DFT results

Ni2Cu3Be4Ga (space group P4/mmm), spin-orbit: if heavy / phonons alone in r2SCAN, at 300 K / phonon-limited electrical resistivity at room temperature (r2SCAN, including any spin-orbit correction): 7.08 uOhm cm / electron MFP at room temperature (r²SCAN, incl. SOC correction if any): 12.5 nm
orthorhombic cadmium diphosphide, (111) slab / r2SCAN meta-GGA (remark: may be polar) / E_surf: 0.69 J/m2
shandite-type Co₃InSnS₂ / Boltzmann equation in r2SCAN / relative coherence contribution to the lattice thermal conductivity at room temperature (BTE, r2SCAN): 2.61 % / anisotropy factor κ_lat(max)/κ_lat(min) at room temperature from the BTE with the r2SCAN meta-GGA: 1.71 / lattice thermal conductivity along the least conductive direction at room temperature (BTE, r2SCAN): 3.85 W/(m K) / mean relative phonon linewidth at room temperature (BTE, r2SCAN): 1.53 % / lattice thermal conductivity (κxx + κyy + κzz)/3 at room temperature (r2SCAN, BTE): 5.68 W/(m K)
Ga₂GeO₅ (space group Pbcm, #57) / HSE06 hybrid DFT / calculated bandgap: 4.45 eV
GeOF₂ (space group Pna2₁, #33) / HSE06 hybrid DFT / ΔHf: -2.18 eV atom⁻¹
K₄Tl₄Al₆Si₆O₂₄ClF (space group P23, #195), temperature: 300 / Boltzmann equation in PET-MAD, on a structure that the potential relaxed and DFT didn't / 4ph share of the total scattering rate of heat-carrying phonons at room temperature (phonon BTE with an ML potential): 11.4 % / Λ at κ_cum/κL = 0.5 (MLP-based phonon BTE, 300 K): 1.5 nm / BTE-calculated a-axis lattice thermal conductivity κL at room temperature using a machine learning potential (MLP): 1.06 W/(m K) / BTE-calculated LTC along the b axis at room temperature using a machine-learning force field (MLFF): 1.06 W/(m K) / phonon thermal conductivity along the c axis at room temperature from the BTE with an ML potential: 1.06 W/(m K)
Na2CuSb (space group Cmcm), temperature: 300 / r2SCAN+rVV10 / lattice thermal conductivity along the c axis at room temperature (BTE, r2SCAN): 1.84 W/(m K)
ScBe₂C₂ (scandium beryllium carbide) (space group P3̄m1, #164) / r2SCAN meta-GGA / rigidity modulus: 142 GPa / modulus of elasticity: 339 GPa
Hf₄CN₃ (space group Pmmm, #47) / GGA-PBEsol / total magnetic moment per atom: 0.00 μB/atom
NaMgAlAs2 (space group P2/m) / r2SCAN meta-GGA / crystal density: 3.31 g/cc / decomposition energy (negative if stable): -14 meV atom⁻¹ / E_coh: 3.16 eV atom⁻¹
cubic spinel zinc orthosilicate / r2SCAN meta-GGA / crystal density: 5.48 g/cc / decomposition energy (negative if stable): 100 meV atom⁻¹ / E_coh: 4.87 eV atom⁻¹ [experiment: Zn2SiO4 (willemite, R-3): density = 4 g/cm³]
TlI2 (space group P21/c), (10-1) surface / r2SCAN+rVV10 / E_surf: 0.19 J/m2
Li4H (space group R-3m), (01-15) surface / r2SCAN meta-GGA / E_surf: 0.44 J/m2
half-Heusler TiNiGe / r2SCAN meta-GGA / V/N: 14.9 Å³ per atom
full-Heusler YPd₂Sn / r2SCAN meta-GGA / V/N: 19.3 Å³ per atom [experiment: volume = 18.81 Å³/atom (diffraction)]
Hf₆TaN₈ (hafnium tantalum nitride) (space group Fm3̄m, #225) / r2SCAN meta-GGA / total magnetic moment per atom: 0.00 μB/atom